DFT results

Experimentally, K3Sb (hexagonal, Na3As type, P63/mmc) has a band gap of 1.1 eV (n-type). HSE06 gives K3Sb [P63/mmc] (at 3 GPa) a theoretical smallest valence-to-conduction band gap at the same k-point of 1.319 eV.

In the lab, TiBaO3 (Pm-3m) shows a band gap of 3.41 eV (thermal gap from high-temperature equilibrium conductivity (above 600 C), conductivity minimum vs PO2). rSCAN predicts that cubic TiBaO3 has a theoretical smallest valence-to-conduction band gap at the same k-point of 2.289 eV.

HSE06@PBE predicts that ReBa3H7 [P63/mmc] has a theoretical smallest valence-to-conduction band gap at the same k-point of 1.389 eV.

In the lab, unstrained W0.5Mo0.5Se2 (alloy, P63/mmc) shows a smallest direct gap of 1.56 eV (optical absorption at room temperature). r2SCANh predicts that ordered W0.5Mo0.5Se2 [P-6m2] (+2.4% biaxial strain in the (0001) plane, other dimensions held) has a theoretical smallest valence-to-conduction band gap at the same k-point of 1.689 eV.

When unstrained BaS (NaCl type, Fm-3m) is measured, the smallest direct gap is 3.94 eV (single crystal, 2 K, direct gap at X point). GW (G₀W₀@LDA) gives rock salt BaS (+1% biaxial strain in the (001) plane) a theoretical smallest valence-to-conduction band gap at the same k-point of 3.731 eV.

HSEsol gives PtSn2ZrS8 [C2/m] a theoretical smallest valence-to-conduction band gap at the same k-point of 1.552 eV.

PBEsol predicts that BaCsI3 [Pm-3m] has a theoretical smallest valence-to-conduction band gap at the same k-point of 3.676 eV.

HSE06@PBE gives beta-Ge3N4 [P63/m] a theoretical smallest valence-to-conduction band gap at the same k-point of 3.631 eV.

r2SCAN predicts that LiAlO2 [P41212] has a theoretical smallest valence-to-conduction band gap at the same k-point of 5.465 eV.

PBE gives cubic Li3Bi [Fm-3m] a theoretical smallest valence-to-conduction band gap at the same k-point of 1.025 eV.

HSE06@PBE gives thortveitite-type In2Si2O7 (-2% biaxial strain in the (001) plane) a theoretical smallest valence-to-conduction band gap at the same k-point of 4.839 eV.

In the lab, InAs0.5Sb0.5 (alloy, zinc blende, F-43m) shows a band gap of 0.11 eV (film, 5 K, magneto-infrared transmission). HSE03+SOC predicts that ordered InAs0.5Sb0.5 [P-4m2] (on the lattice of In2PSb) (remark: doubtful: the gap is so narrow that the bands may be crossed or inverted) has a theoretical smallest valence-to-conduction band gap at the same k-point of 0.085 eV.

Measurements on YFeO3 (Pnma) find a band gap of 2.58 eV. HSE06 gives YFeO3 [R-3] a theoretical smallest valence-to-conduction band gap at the same k-point of 3.490 eV and a maximum spin magnetic moment on a single atom of 4.134 Bohr magnetons.

PBEsol predicts that ordered CdIn0.5Al1.5O4 [Cm] (+1.5% biaxial strain in the (001) plane) has a theoretical smallest valence-to-conduction band gap at the same k-point of 1.158 eV.

HSE06@PBE gives ordered Hf0.75Zr0.25O2 [P-42m] (-3.6% biaxial strain in the (001) plane, other dimensions held) a theoretical smallest valence-to-conduction band gap at the same k-point of 6.504 eV.

In experiments on SnO2 (P42/mnm), the band gap is 3.6 eV (n-type). HSE06@PBE predicts that anatase-type SnO2 [I41/amd] (-3% biaxial strain in the (100) plane) has a theoretical smallest valence-to-conduction band gap at the same k-point of 4.126 eV.

LDA gives delafossite AlAgO2 [R-3m] a theoretical smallest valence-to-conduction band gap at the same k-point of 2.912 eV.

Measurements on TiCaO3 (orthorhombic perovskite, Pnma) find a smallest direct gap of 3.5 eV (Gamma-Gamma, approximate). HSE06 predicts that TiCaO3 [P4mm] has a theoretical smallest valence-to-conduction band gap at the same k-point of 4.510 eV.

PBEsol gives ordered AlAs0.75Sb0.25 [R3m] (at 4 GPa) a theoretical smallest valence-to-conduction band gap at the same k-point of 0.775 eV.

When unstrained GaInO3 (β-Ga2O3 type, C2/m) is measured, the band gap is 3.3 eV (approximate). PBE gives GaInO3 [R32] (-0.5% biaxial strain in the (11-20) plane) a theoretical smallest valence-to-conduction band gap at the same k-point of 1.603 eV.

PBE0@PBE predicts that PbCsFBr2 [P4/mmm] (-2.25% uniaxial strain along [110]) has a theoretical smallest valence-to-conduction band gap at the same k-point of 2.923 eV.

HSE06@PBE gives ordered Ga0.5Al0.5As [P3m1] a theoretical smallest valence-to-conduction band gap at the same k-point of 1.424 eV.

GW (G₀W₀@PBE) predicts that ScGaN2 [P3m1] (on the lattice of ScInN2) has a theoretical smallest valence-to-conduction band gap at the same k-point of 2.156 eV.

LDA gives Ti2N2O [Cmc21] (+2.4% shear strain between [100] and [001]) a theoretical smallest valence-to-conduction band gap at the same k-point of 2.064 eV.

HSE06 gives Hf2ZrPb3O9 [P4mm] a theoretical smallest valence-to-conduction band gap at the same k-point of 3.720 eV.

HSE06 predicts that ordered In0.5Al0.5As0.5P0.5 [P3m1] has a theoretical smallest valence-to-conduction band gap at the same k-point of 1.419 eV.

PBE0 predicts that YNaF2I2 [R3m] has a theoretical smallest valence-to-conduction band gap at the same k-point of 2.255 eV.

AM05 predicts that LuF3 [P-3m1] (-2.4% uniaxial strain along [0001]) has a theoretical smallest valence-to-conduction band gap at the same k-point of 6.996 eV.

PBEsol predicts that cubic spinel Cr2CdO4 (spins alternating (001) planes) has a theoretical smallest valence-to-conduction band gap at the same k-point of 1.098 eV.

Experiment gives unstrained Si (Fd-3m) a smallest direct gap of 3.37 eV (298 K). LDA gives type-VIII clathrate Si (+3.6% uniaxial strain along [001]) a theoretical smallest valence-to-conduction band gap at the same k-point of 1.101 eV.

GW (G₀W₀@PBE) gives CH [P-3m1] (+4.5% shear strain between [11-20] and [1-100]) a theoretical smallest valence-to-conduction band gap at the same k-point of 5.513 eV.

PBE+D3 gives Al3GaIn3P7 [Cm] (on the lattice of In3GaAl3As7) a theoretical smallest valence-to-conduction band gap at the same k-point of 0.591 eV.